When Ag2ZnSnS4 (space group I-42m) (-0.5% biaxial strain in the (110) plane) is calculated with DFT-r2SCAN (remark: without LO-TO splitting), the highest phonon wavenumber at q = 0 (without LO–TO splitting) is 340 cm^-1.
When ilmenite-type LN is calculated with DFT-HSE06 (remark: without LO-TO splitting), the highest phonon wavenumber at q = 0 (without LO–TO splitting) is 810 cm^-1. When it is measured, the highest zone-centre phonon is 738 cm⁻¹ (powder, Raman scattering).
When MgScSe2 (space group R-3m) is calculated with DFT-PBEsol (remark: without LO-TO splitting), the highest phonon wavenumber at q = 0 (without LO–TO splitting) is 268 cm^-1.
When Pb2ZnSSe2 (space group P-3m1) (on the lattice of Pb2SnSSe2) is calculated with DFT-r2SCAN (remark: without LO-TO splitting), the highest phonon wavenumber at q = 0 (without LO–TO splitting) is 189 cm^-1.
When IrSi (iridium monosilicide) (space group P4/nmm) is calculated with DFT (LDA) (remark: without LO-TO splitting), the highest phonon wavenumber at q = 0 (without LO–TO splitting) is 390 cm^-1.
When ZnLaScCd (space group I-4m2) (keeping the MgLaScCd lattice) is calculated with DFT-HSE06 (remark: without LO-TO splitting), the highest phonon wavenumber at q = 0 (without LO–TO splitting) is 134 cm^-1.
We ran DFT-r2SCAN on ZnHfN2 (space group I-42d) (remark: without LO-TO splitting) and found that its highest phonon wavenumber at q = 0 (without LO–TO splitting) is 753 cm^-1.
When WSSe (space group R3m) (+1.5% (0001) biaxial strain, out-of-plane dimension fixed) is calculated with rev-vdW-DF2 (remark: without LO-TO splitting), the highest phonon wavenumber at q = 0 (without LO–TO splitting) is 402 cm^-1. As measured, WSSe (Janus 2H-type monolayer, P3m1) has a highest zone-centre phonon of 423 cm⁻¹ (monolayer, 10 K, Raman).